Simulation summary

Task: estimate the hybrid DFT (HSE06) result for tetragonal Ru<sub>4</sub>FeMnZr<sub>2</sub> [I4/mmm].
Answer: atomic volume 15 Å^3/atom

Q: What does DFT (r2SCAN) give for rhombohedral Ga<sub>2</sub>O<sub>3</sub> [R-3]?
A: The atomic volume is 10 Å^3/atom.
When Ga2O3 (C2/m) is measured, the volume is 10.44 Å³/atom (273 K, diffraction).

Task: estimate the MACE-MPA-0 (machine-learned potential) result for cubic BaAsO<sub>3</sub> [Fm-3m].
Answer: atomic volume 14 Å^3/atom

Q: What does DFT (r2SCAN) give for Sn3Ge2Si [P3m1]?
A: The atomic volume is 28 Å^3/atom.